{"compound": "Al3PAs2", "space_group": "I-4m2", "system": "[001] axis strained by +3.6%, remaining dimensions unchanged", "method": "GW (G0W0@PBE)", "computed band gap [eV]": 2.1}
{"compound": "Re2Nb", "space_group": "I4/mmm", "method": "revTPSS", "volume [Å³/atom]": 16}
{"compound": "ZnAuMn2", "space_group": "P4/mmm", "method": "LDA (VWN)", "remark": "not the ground state", "magnetic moment [μB/atom]": 1.8}
{"compound": "Al2BN3", "space_group": "P3m1", "system": "P = 6 GPa", "method": "HSE06@PBE", "computed band gap [eV]": 5.8}
{"compound": "W4Mo", "space_group": "I4/m", "method": "PBE", "resistivity times mean free path, ρλ (along c) [10⁻¹⁶ Ω m²]": 8.322}
{"compound": "cubic perovskite FeSrO3", "method": "PW91", "density of states within about 0.2 eV of the Fermi level [states/eV per atom]": 0.209, "spin polarisation near the Fermi level [%]": -25.13, "largest spin moment on one atom [μB]": 2.823, "experiment": "ordered moment 2.96 μB (cubic perovskite, single crystal, for Fe, 2 K, single-crystal neutron diffraction)"}
{"compound": "Ag2K2SeTe", "space_group": "P4mm", "system": "(001) in-plane biaxial strain of +2%", "method": "PBE", "energy relative to the unstrained cell [meV/atom]": 2.589, "mean in-plane stress, positive in tension [GPa]": 0.669}
{"compound": "Pb2NbScF6", "space_group": "Amm2", "method": "LDA", "remark": "doubtful", "density of states within about 0.2 eV of the Fermi level [states/eV per atom]": 0.477}
{"compound": "GaIn2N3", "space_group": "Cm", "system": "(010) in-plane biaxial strain of -0.5%", "method": "PBEsol", "energy relative to the unstrained cell [meV/atom]": 0.650, "mean in-plane stress, positive in tension [GPa]": -1.352}
{"compound": "zinc-blende InSb", "space_group": "F-43m", "method": "PBE", "volume [Å³/atom]": 37, "experiment": "volume 33.98 Å³/atom (diffraction)"}
{"compound": "CuAu-ordered Ga2PAs", "method": "RPBE", "lowest optical phonon at the zone centre (negative if imaginary) [cm⁻¹]": 84.27}
{"compound": "Th2N2BrCl", "space_group": "P2_1/m", "system": "(001) in-plane biaxial strain of -1.5%", "method": "r²SCAN+rVV10", "remark": "doubtful", "hole mass (harmonic mean over directions) [m_e]": 1.150}